{"formula": "rhombohedral LaRbF4", "sg": "R-3m, no. 166", "xc": "r²SCAN+U", "formation energy [eV/atom]": -3.98}
{"formula": "orthorhombic Ge11As9", "sg": "Pnnm, no. 58", "xc": "HSE06", "calculated Eg^dir [eV]": 1.90}
{"formula": "V2SiTe4", "sg": "P-1", "xc": "HSE06", "calculated bandgap [eV]": 1.29}
{"formula": "TmAgSi", "sg": "P-62m", "xc": "r²SCAN", "calculated density [g/cm³]": 8.79, "decomposition energy (negative if stable) [meV atom⁻¹]": -41, "density of states at the Fermi energy [per eV per atom]": 0.13}
{"formula": "trigonal HfPd5Mg6Br36", "sg": "P321, no. 150", "case": "(10-12) surface plane", "xc": "r²SCAN", "surface energy σ [J/m^2]": 0.22}
{"formula": "Na2MgSbI", "sg": "P4/nmm", "case": "interstitial H", "xc": "the study of a defect (r²SCAN, against HSE06's band edges)", "formation energy of the defect with the Fermi level at mid-gap, under growth conditions that favour it [eV]": 1.66}
{"formula": "tetragonal Hf5Sc18LaN24", "sg": "I4/mmm, no. 139", "xc": "r²SCAN", "E [GPa]": 403}
{"formula": "HoPSe4", "sg": "P-1", "xc": "HSE06", "remark": "4f levels left out", "calculated bandgap [eV]": 1.97}
{"formula": "2H-WTe2", "sg": "P63/mmc", "xc": "r²SCAN+rVV10", "bulk modulus [GPa]": 41}
{"formula": "monoclinic Mg3N6Te2", "sg": "C2/m, no. 12", "xc": "r²SCAN+rVV10", "bulk modulus [GPa]": 139}
{"formula": "trigonal RhPt2Bi2Te4", "sg": "P-3m1, no. 164", "xc": "r²SCAN+rVV10", "calculated density [g/cm³]": 10.47, "decomposition energy (negative if stable) [meV atom⁻¹]": 93, "energy of cohesion [eV/atom]": 4.01, "density of states at the Fermi energy [per eV per atom]": 0.40}
{"formula": "orthorhombic Ni5Ge2", "sg": "Cmmm, no. 65", "xc": "r²SCAN", "net magnetic moment μ [μ_B/atom]": 0.00}
{"formula": "hexagonal AlRuThH2", "sg": "P6_3/mmc, no. 194", "xc": "r²SCAN", "calculated density [g/cm³]": 8.82, "decomposition energy (negative if stable) [meV atom⁻¹]": 67, "energy of cohesion [eV/atom]": 4.66, "density of states at the Fermi energy [per eV per atom]": 0.38}
{"formula": "tetragonal Pa5N7Te3", "sg": "P4/nmm, no. 129", "case": "(001) surface plane", "xc": "r²SCAN", "surface energy σ [J/m^2]": 0.07}
{"formula": "tetragonal RuNi2Ta", "sg": "P4/mmm, no. 123", "xc": "PBEsol", "net magnetic moment μ [μ_B/atom]": 0.00}
{"formula": "Ba4ZnO", "sg": "P4/nmm", "xc": "r²SCAN", "formation energy [eV/atom]": -0.93}
{"formula": "trigonal Pb2Hf2Y2C3", "sg": "P-3m1, no. 164", "case": "(0001) surface plane", "xc": "r²SCAN", "surface energy σ [J/m^2]": 0.43}
{"formula": "rhombohedral PdSb2P6O22", "sg": "R-3, no. 148", "xc": "r²SCAN+rVV10", "shear modulus [GPa]": 50, "E [GPa]": 118}
{"formula": "cubic MgBa2TeO6", "sg": "Fm-3m, no. 225", "xc": "HSE06", "calculated bandgap [eV]": 3.94}
{"formula": "cubic CoLiC4O4", "sg": "P-43m, no. 215", "case": "(221) surface plane, non-spin-polarized", "xc": "r²SCAN", "surface energy σ [J/m^2]": 0.20}
{"formula": "triclinic MoAs23Te12Se24", "sg": "P1, no. 1", "xc": "Slack's formula on r²SCAN+rVV10's elastic constants", "Slack-model lattice thermal conductivity κL at 300 K [W/m-K]": 0.7}
{"formula": "rhombohedral NiBO3", "sg": "R-3, no. 148", "xc": "r²SCAN", "formation energy [eV/atom]": -1.77}
{"formula": "trigonal Li2NaSF", "sg": "P3m1, no. 156", "xc": "r²SCAN+rVV10", "formation energy [eV/atom]": -1.91}
{"formula": "tetragonal CdRb2Br2F2", "sg": "I4/mmm, no. 139", "xc": "HSE06", "calculated Eg^dir [eV]": 4.68, "calculated E_gap with SO coupling [eV]": 4.46}
{"formula": "monoclinic LuAP", "sg": "P2_1/m, no. 11", "case": "(20-3) surface plane", "xc": "r²SCAN", "surface energy σ [J/m^2]": 1.23}
{"formula": "orthorhombic TiTh3N4", "sg": "Pmmm, no. 47", "xc": "r²SCAN", "calculated bandgap [eV]": 0.00}
{"formula": "rhombohedral WSi2N4", "sg": "R3m, no. 160", "case": "start: r²SCAN", "xc": "GW (G0W0@r²SCAN)", "calculated bandgap [eV]": 3.03}
{"formula": "trigonal RbSr2CmSn12O16", "sg": "P3, no. 143", "xc": "r²SCAN", "bulk modulus [GPa]": 33}
{"formula": "tetragonal Pm5Si3", "sg": "I4/mcm, no. 140", "case": "elements: metals", "xc": "r²SCAN", "formation energy of the most stable exchange antisite pair [eV]": 2.75}
{"formula": "mullite-type Fe4Bi2O9", "xc": "r²SCAN", "maximum magnetic moment on an individual atom [Bohr magnetons]": 3.82, "spontaneous magnetization [T]": 0.00, "energy by which FM order is favored over the best competing order [meV per magnetic atom]": -284, "expt.": "ordered moment = 3.73 μB (single crystal, for Fe, 15 K, single-crystal neutron diffraction)"}
{"formula": "orthorhombic AlNb4", "sg": "Fmmm, no. 69", "xc": "r²SCAN", "calculated density [g/cm³]": 7.54, "decomposition energy (negative if stable) [meV atom⁻¹]": 85, "energy of cohesion [eV/atom]": 5.97, "density of states at the Fermi energy [per eV per atom]": 0.84}
{"formula": "Cs2Na2SnSi11As10P2", "sg": "P1", "xc": "r²SCAN", "shear modulus [GPa]": 13, "E [GPa]": 34}